{"formula": "Ir2RuSi8Ti", "sg": "P2/m", "case": "pressurized to 4 GPa", "xc": "PET-OMat-S (machine-learned potential)", "atomic volume [A^3/atom]": 15.2}
{"formula": "NbO4V", "sg": "I-4m2", "xc": "DFT-r2SCAN", "remark": "doubtful: it includes the strain energy of another functional's geometry", "ΔEf [eV/atom]": -2.68}
{"formula": "zinc selenide", "sg": "P6_3mc", "case": "in the unit cell of ZnS", "xc": "DFT-PBEsol", "calculated E_gap [eV]": 1.96, "measured": "unstrained ZnSe (wurtzite, P63mc): band gap = 2.8 eV (300 K, direct)"}
{"formula": "Rh2Co3Al5", "sg": "P-6m2", "xc": "DFT (LDA)", "magnetization M [μ_B/atom]": 0.53}
{"formula": "Ga2SeTe", "sg": "P-6m2", "xc": "PBEsol+D3(BJ)", "ΔEf [eV/atom]": -0.37}
{"formula": "yttrium niobate", "sg": "Cmmm", "xc": "DFT-PBE", "atomic volume [A^3/atom]": 13.5, "measured": "YNbO4 (C2/c): volume = 12.22 Å³/atom (diffraction)"}
{"formula": "cadmium iodide", "case": "ultrathin sheet", "xc": "DFT-PBE", "calculated smallest direct gap [eV]": 2.733}
{"formula": "PPt6Sb", "sg": "I4mm", "xc": "DFT-PBE", "ΔEf [eV/atom]": -0.11}
{"formula": "chalcopyrite GaInP2", "xc": "DFT-PBEsol", "unit-cell parameter a [Å]": 5.667, "c [Å]": 11.24, "mass per unit volume [g/cc]": 4.535, "mean nearest-neighbour distance [Å]": 2.407, "min. Ga–1NN distance [Å]": 2.363, "maximum first-shell bond length around gallium [Å]": 2.363}
{"formula": "C5Ta3W2", "sg": "C2/m", "xc": "DFT-PBEsol", "electronic density of states near the Fermi level (within about 0.2 eV) [states/eV per atom]": 0.354}
{"formula": "L12 AlPt3", "case": "+3% strain applied along the [110] axis", "xc": "RPBE", "electronic density of states near the Fermi level (within about 0.2 eV) [states/eV per atom]": 0.675, "average electron speed at the Fermi level [10⁵ m/s]": 3.842}
{"formula": "HfV", "sg": "P-6m2", "xc": "DFT-PBE", "magnetization M [μ_B/atom]": 0.55}